First-principles data

| Crystal | Space group | Functional | Result | experimental value |
|---|---|---|---|---|
| SrPH | R3m | HSE06+D3 | calculated least direct gap 2.46 eV; density 3.36 g/cm³; energy above competing phases -52 meV/atom | - |
| beta-GaAlO$_{3}$ | - | HSE | calculated least direct gap 5.22 eV; calculated band gap with spin-orbit coupling 5.15 eV; density 4.89 g/cm³; energy above competing phases 1 meV/atom | GaAlO3 (alloy, R-3c): band gap = 6.45 eV (film, XPS energy-loss onset) |
| Cd$_{4}$Te$_{2}$SeS | I$\bar{4}$2m | HSE | calculated least direct gap 1.38 eV | - |
| CaCrO3 | Pnma | HSE | calculated least direct gap 2.34 eV | - |
| As$_{16}$S$_{17}$ | P1 | HSE | calculated least direct gap 2.53 eV | - |
| CdBeTe2 | I-42d | HSE | calculated least direct gap 2.69 eV; density 5.58 g/cm³; energy above competing phases 28 meV/atom | - |
| rock-salt SnTe | - | HSE | calculated least direct gap 0.17 eV; calculated band gap with spin-orbit coupling 0.07 eV | band gap = 0.3 eV (rock-salt, 0 K, direct), band gap = 0.3 eV (0 K) |
| AgAlTe2 | I-42d | r2SCAN+rVV10 | calculated least direct gap 1.71 eV | band gap = 2.2 eV (chalcopyrite) |
| alpha-quartz BeF$_{2}$ | - | HSE | calculated least direct gap 11.05 eV | - |
| Cu$_{2}$ZnSiTe$_{2}$Se$_{2}$ | C2 | HSE | calculated least direct gap 1.39 eV; calculated band gap with spin-orbit coupling 1.24 eV; density 5.46 g/cm³; energy above competing phases 16 meV/atom | - |
| Lu2Mo4O15 | P21/c | HSE | calculated least direct gap 5.01 eV; density 4.88 g/cm³; energy above competing phases 21 meV/atom | - |
| BaIn$_{4}$Se$_{7}$ | Pmn2$_{1}$ | HSE | calculated least direct gap 2.08 eV | - |
| Ca$_{2}$Ga$_{2}$SeS$_{4}$ | P$\bar{3}$m1 | HSE | calculated least direct gap 1.09 eV | - |
| Na$_{2}$W$_{2}$O$_{7}$ | Cmc2$_{1}$ | r2SCANh | calculated least direct gap 3.73 eV; density 6.36 g/cm³; energy above competing phases 11 meV/atom | - |
| Ba(N3)2 | P21/m | HSE | calculated least direct gap 5.12 eV; calculated band gap with spin-orbit coupling 5.12 eV; density 3.18 g/cm³; energy above competing phases 103 meV/atom | density = 3.22 g/cm³ |
| Pb3TiO5 | P21 | HSE | calculated least direct gap 3.81 eV | - |